[PBE+D3(BJ)] Bi4SSeTe4 (space group C2/m, No. 12), 2D sheet, 2-layer: calculated bandgap energy = 0.54 eV
[rev-vdW-DF2] CrPS4 (space group C2/m, No. 12), 2D sheet, number of layers: 1: calculated bandgap energy = 0.67 eV [measured: bulk CrPS4 (C2/m): optical gap = 1.4 eV (optical absorption edge)]